rSCAN predicts that simple cubic Bi (Pm-3m) has a volume of 35 Å³ per atom. Measurements on Bi (R-3m) find a volume of 35.07 Å³/atom (78 K, diffraction). GGA-PBEsol gives GeSi3O8 (Cmmm) (+0.8% biaxial strain in the (001) plane) a volume of 8 Å³ per atom. GGA-PBE gives Dy<sub>3</sub>Ir<sub>2</sub>Ni<sub>3</sub> (#194) a volume of 18 Å³ per atom. SCAN predicts that RuNiSi4 (R-3m) has a volume of 14 Å³ per atom. PBE+D3(BJ) predicts that Cu<sub>2</sub>FCl (#123) has a volume of 14 Å³ per atom. PET-OMat-S (machine-learned potential) gives Cu<sub>2</sub>CdSnO<sub>4</sub> (#164) (+3.6% biaxial strain parallel to (0001)) a volume of 16 Å³ per atom. PET-OMat-S (machine-learned potential) gives Ta<sub>3</sub>NbO<sub>10</sub> (#99) a volume of 19 Å³ per atom. GGA-PBE gives GeMoCSn (#25) a volume of 20 Å³ per atom. r2SCAN meta-GGA predicts that potassium tetrafluoroscandate (#119) has a volume of 16 Å³ per atom. Measurements on KScF4 (C2/m) find a volume of 16.71 Å³/atom (293 K, diffraction). SevenNet-l3i5 (machine-learned potential) predicts that HfZrN (#65) (-2.4% biaxial strain parallel to (100)) has a volume of 16 Å³ per atom. GGA-PBE gives CoAg (P-6m2) (no spin) a volume of 14 Å³ per atom. MS2 gives In3PAsSb (Cm) a volume of 29 Å³ per atom. MACE-MPA-0 (machine-learned potential) gives Fe2CoPt3Ni2 (Pmm2) a volume of 13 Å³ per atom. GGA-PBEsol gives δ-MoN (P63mc) (+3% uniaxial strain along [0001]) a volume of 10 Å³ per atom. Experimentally, unstrained MoN (P63mc) has a volume of 10.01 Å³/atom (diffraction). MACE-MPA-0+D3(BJ) (machine-learned potential) gives β-gallium(II) sulfide (-2.25% biaxial strain parallel to (0001)) a volume of 21 Å³ per atom. When unstrained GaS (P63/mmc) is measured, the volume is 21.57 Å³/atom (diffraction). rev-vdW-DF2 gives GeBi<sub>4</sub>Te<sub>7</sub> (#164) (-1% uniaxial strain parallel to [0001]) a volume of 33 Å³ per atom.